crystal & symmetry & functional & bulk modulus B [GPa] & experiment \\
\hline
NaLa2TaO6 (sodium lanthanum tantalum oxide) & P21/c & r²SCAN & 109 & - \\
SrRuO3 & R-3c & r²SCAN & 190 & SrRuO3 (Pnma): bulk modulus 171.5 GPa (polycrystal, speeds of sound) \\
C10H10LiNO3 & C2 & r²SCAN+rVV10 & 15 & - \\
Ag1 C1 O2 & P21/c & r²SCAN & 51 & - \\
F2 Fe1 S6 & P-1 & r²SCAN+rVV10 & 23 & - \\
YMg2Cu9 intermetallic & P63/mmc & r²SCAN & 113 & - \\
BaNd2CoS5 & I4/mcm & r²SCAN & 67 & - \\
Pd4Pt4Bi intermetallic & I4/mmm & r²SCAN & 196 & - \\
RuRhAl2 & Fm-3m & r²SCAN & 221 & - \\
Ba2Cu2S3 (barium copper sulfide) & C2/m & r²SCAN+rVV10 & 50 & - \\
Al6 N30 O2 Si18 Y1 & P1 & r²SCAN & 214 & - \\
VWMo intermetallic & C2/m & r²SCAN & 263 & - \\
ordered Ca2Mg0.5Zn2.5 & P4/mmm & r²SCAN & 39 & - \\
Mg4Rh2Ag3 intermetallic & P-3m1 & r²SCAN & 97 & - \\
Fe4CuZn5 intermetallic & P4/mmm & r²SCAN & 135 & - \\
V3Mn8Ga intermetallic & P3m1 & r²SCAN & 74 & - \\